DFT results

* BiSbSe2Te (#12), freestanding sheet, 2 layers: HSEsol electron affinity 4.82 eV
* cubic ZnSe, (110) facet, 8.0 Å film: TPSS electron affinity 3.61 eV [measured: electron affinity = 4.12 eV ((110) face, photoemission ionisation energy minus band gap)]
* HfZrO4 (Cmmm), (010) surface, 6.9 Å film: DFT-PBE electron affinity 3.76 eV
* YSc2In2N5 (Imm2), (010) surface, 6.9 Å film: PBEsol0 electron affinity 2.33 eV
* monoclinic Ga2S3 (#9), (010) facet, 9.8 Å film: DFT-PBE electron affinity 4.43 eV
* Ge4SSeTe2 (#6), freestanding sheet, 1 layer: DFT-r2SCAN (remark: doubtful) electron affinity 3.71 eV
* Si (#206), (110) facet, 7.0 Å film, hydrogen-capped: rSCAN electron affinity 3.55 eV
* Sb4Se3Te3 (#8), freestanding sheet, 2 layers: HSE06@PBE (remark: doubtful) electron affinity 4.56 eV
* BiSbSeTe2 (#6), freestanding sheet, 1 layer: HSE06@PBE (remark: doubtful) electron affinity 4.18 eV
* Ga2AlPAs2 (I-4m2), (100) surface, 4.0 Å film: DFT-PBEsol electron affinity 3.81 eV
* cubic SrF2 (Fm-3m), (110) surface, 14.3 Å film: DFT-PBEsol electron affinity 0.86 eV
* Bi2Te3 (R-3m), sheet, 3 layers: PBE+D3(BJ) electron affinity 4.46 eV [measured: Bi2Te3 (R-3m): electron affinity = 5.2 eV]
* orthorhombic BaI2 (#62), (010) facet, 10.9 Å film: HSE06@PBE electron affinity 2.24 eV
* ferroelectric LiNbO3 (R3c), (11-20) surface, 7.7 Å film: DFT-PBEsol electron affinity 4.30 eV [measured: LiNbO3 (R3c): electron affinity = 1.5 eV]
* Al3As2Sb (P3m1), (11-20) surface, 8.3 Å film: DFT-PBE electron affinity 4.08 eV
* PtPdS4, sheet: rev-vdW-DF2 electron affinity 5.20 eV